Simulation summary

Crystal, Space group, System, Theory, Remark, Result, measured
ordered In₀.₅Ga₀.₅Se, R3m, "isolated sheet, 1 ML", DFT (r2SCAN), -, computed minimum direct band gap 2.096 eV, -
PNbO4, Pna21, -, SevenNet-0 (machine-learned potential), -, maximum zone-centre vibrational frequency of the computational cell 966.2 cm⁻¹, -
β-silicon nitride, P6₃/m, -, PBE+D3(BJ), doubtful: it includes the strain energy of another functional's geometry, formation enthalpy -1.21 eV per atom, "formation enthalpy -828 kJ/mol (powder, 298.15 K, fluorine combustion calorimetry)"
BiSbS₃, -, isolated sheet, PBE+D3(BJ), doubtful: it includes the strain energy of another functional's geometry, enthalpy of mixing from the two-dimensional end members Sb₂S₃ and Bi₂S₃ of the same structure type 7.530 meV atom⁻¹, -
GaInAsBi, P3m1, -, DFT (LDA), -, volume per atom 29.0 Å3/atom, -
BaPtSb(112̄0) slab, P6̄m2, 4.6-Å-thick slab, DFT-PBE, -, electron work function 3.51 eV, -
trigonal Te, P3121, "(10-11) surface, 11.6 Å film", DFT-PBE, -, surface energy per unit area 0.46 J m⁻², -
hexagonal lutetium disilicide, -, "neutral silicon vacancy, 36-atom host supercell, Si-rich regime", MACE-MPA-0 (machine-learned potential), -, E_form -1.26 eV, -
niobium disulphide (NbS₂), -, isolated sheet, DFT-PBEsol, -, cell parameter a 3.328 Å; thickness between the outermost atoms 3.080 Å, -
LiFeP, P4/nmm, "sulfur substituting for phosphorus, substitution level 1/8", SevenNet-l3i5 (machine-learned potential), -, ΔE_sub -0.09 eV, -
Hf4TiSe10, C2/m, "sheet, 1 layer", r²SCAN+D3(BJ), -, valence band maximum below the vacuum level 5.77 eV, -
YInAlN₃, P3m1, "silicon substituting for nitrogen (next to 3 Al and 3 Y), substitution level 1/12", DFT (r2SCAN), -, highest spin magnetic moment among all atomic sites 0.145 μB, -
YScSi₂O₇, C2, "neutral oxygen vacancy (site 1 of 4), supercell of 33 atoms", DFT (r2SCAN), -, greatest distance moved by any host atom 0.349 Å, -
ordered SnS₀.₅Se₀.₅(100) slab, Pmn2₁, 8.2-Å-thick slab, hybrid DFT (HSE06), -, CBM depth below vacuum 3.99 eV, -
ordered PbGe₀.₅Si₁.₅N₄, Pm, -, DFT-PBE, -, volume per atom 13.2 Å3/atom, -
ScSbSeTe₂, -, "neutral selenium-on-antimony antisite defect in a sheet, supercell of 35 atoms", DFT (r2SCAN), -, computed largest energy gap near the Fermi level 0.695 eV; computed HOMO-LUMO gap 0.000 eV, -
Sc2Ge2S5, P-3m1, -, DFT (r2SCAN), -, computed minimum direct band gap 1.115 eV, -
wurtzite ZnS, P63mc, "(10-10) surface, 6.6 Å film", DFT-PBEsol, -, valence band maximum below the vacuum level 5.97 eV, ZnS (phase not stated): ionisation energy 7.5 eV
TaGa₂Al, -, "thin (100)-oriented layer, with a thickness of about 8 Å", DFT-PBE, -, electron work function 4.22 eV, -
rhombohedral SbI3, R-3, "sheet, 1 layer", SevenNet-0+D3(BJ) (machine-learned potential), -, cleaving energy 0.20 J m⁻², -
omeiite (OsAs₂), -, biaxially strained by +0.5% in the (010) plane, hybrid DFT (HSE06), -, computed largest energy gap near the Fermi level 1.297 eV; computed HOMO-LUMO gap 1.297 eV, "unstrained OsAs2 (Pnnm): optical gap 0.9 eV (300 K, direct)"
Y₃In₃Ga₂N₈, Cm, -, DFT (r2SCAN), -, volume per atom 12.8 Å3/atom, -
moganite (silicon dioxide), C2/c, "(001) slab, 3.4-Å-thick slab", DFT-PBEsol, -, surface energy per unit area 0.86 J m⁻², SiO2 (amorphous): mean surface energy 0.27 J/m² (surface enthalpy)
Ge5C, P3m1, "neutral C vacancy, 24-atom cell, C-rich", DFT-PBEsol, -, E_form -2.05 eV, -